Computed values

HSE06 hybrid DFT gives chalcopyrite AlCuS2 a computed smallest valence-to-conduction band separation at the same k-point of 3.16 eV. Experimentally, AlCuS2 (I-42d) has a band gap of 3.5 eV (chalcopyrite, direct).
r2SCAN meta-GGA predicts that Al5Fe6Ge (P2/m, No. 10) has a largest local moment of 2.46 μ_B, a magnetization of 0.00 T and an absolute value of the spin polarization at EF of 0.00 %.
r²SCAN+D4 gives a (100)-oriented surface of C14S4F8 (P2_1/c, No. 14) a surface energy per unit area of 0.1 J/m^2.
r2SCAN meta-GGA predicts that GaCr3N (P-4m2, No. 115) has a B0 of 128 GPa.
HSE06 hybrid DFT gives Be2MgH6 (C2/c, No. 15) a computed smallest valence-to-conduction band separation at the same k-point of 6.09 eV.
r2SCAN meta-GGA gives a (10-1)-oriented surface of Ti5HfN5 (Cm, No. 8) a surface energy per unit area of 1.7 J/m^2.
diffusion Monte Carlo on cohesion (with LDA's fixed nodes) predicts that NaAl3Si3O11 (Cc) has an E_coh (DMC) of 6.22 eV atom⁻¹.
r2SCAN meta-GGA gives a (331)-oriented surface of half-Heusler NiTiSb a surface energy per unit area of 1.2 J/m^2.
r2SCAN meta-GGA gives a (10-12)-oriented surface of ScKSiO4 (P31c, No. 159) a surface energy per unit area of 1.0 J/m^2.
r²SCAN+U predicts that CrTiSbO6 (P42nm) has a largest local moment of 2.43 μ_B, a magnetization of 0.00 T and an energy of the lowest non-ferromagnetic order relative to the ferromagnetic state of -3 meV per magnetic atom.
r2SCAN meta-GGA predicts that NbP (I4_1md, No. 109) has a B0 of 195 GPa. In experiments on it, the bulk modulus is 207 GPa (synchrotron XRD in a diamond anvil cell).
HSE06 hybrid DFT gives CF-type Al2CaO4 a computed Eg of 6.8 eV.
derived from r²SCAN and from AFQMC on cohesion (with the RPA's size correction) predicts that MgSiAsP (I2_12_12_1, No. 24) has an E_coh/V (AFQMC) of 0.165 eV/Å³.
HSE06 hybrid DFT predicts that TcGd3O7 (Cmcm, No. 63) has a computed Eg of 1.7 eV.
r2SCAN meta-GGA predicts that a (01-12)-oriented surface of GaFe6 (R-3m, No. 166) has a surface energy per unit area of 2.4 J/m^2.
r2SCAN meta-GGA predicts that a (101)-oriented surface of HgTi (P4/mmm, No. 123) has a surface energy per unit area of 1.3 J/m^2.
r2SCAN meta-GGA predicts that GaHg2CuS4 (I-42m, No. 121) has a formation energy per atom of -0.4 eV atom⁻¹.
r²SCAN+rVV10 gives K2BeS2 (Ibam) a B0 of 34 GPa.
r2SCAN meta-GGA gives Sr2OCN2 (C2/c, No. 15) a rigidity modulus of 22 GPa and an E of 59 GPa.
r²SCAN+U predicts that VGa3O7 (R3m, No. 160) has a computed smallest valence-to-conduction band separation at the same k-point of 3.76 eV.
r2SCAN meta-GGA predicts that C15 Ir2Zr has a volume of 17 A^3/atom. When Ir2Zr (Fd-3m) is measured, the volume is 16.61 Å³/atom (diffraction).
G0W0@HSE06 predicts that Be2CdSe3 (Cc, No. 9) has a smallest direct quasiparticle gap from G0W0 on top of HSE06 of 3.97 eV and a smallest vertical gap relative to the band gap Eg, both from HSE06-based G₀W₀ of 0.00 eV.
r2SCAN meta-GGA predicts that a (112)-oriented surface of NiLiO2 (C2/m, No. 12) has a surface energy per unit area of 0.8 J/m^2.
r2SCAN meta-GGA gives ZnSO4 (F-43m) a total magnetic moment per atom of 0.0 μB/atom.